Within PET-OMat-S (machine-learned potential), SrCr2As2 (No. 139) (+2.4% axial strain in the [001] direction) (remark: doubtful: it relaxed to a cell whose proportions differ from the given one's by over 8%) is found to have a volume of 20.7 Å³/atom. Within PET-OMat-S (machine-learned potential), ordered Ta1.5Nb0.5O5 (No. 25) (+4.5% axial strain in the [001] direction) is found to have a volume of 13.2 Å³/atom. Within LDA, ordered NiGe0.25Si0.75 (No. 6) (+1.5% axial strain in the [001] direction) is found to have a volume of 11.9 Å³/atom. zinc fluoride (ZnF2) (No. 225) (2.5 GPa) was studied in PET-OMAD-S (machine-learned potential), where its volume equals 10.2 Å³/atom. Measurements on ZnF2 (P42/mnm) at ambient pressure find a volume of 11.55 Å³/atom (diffraction).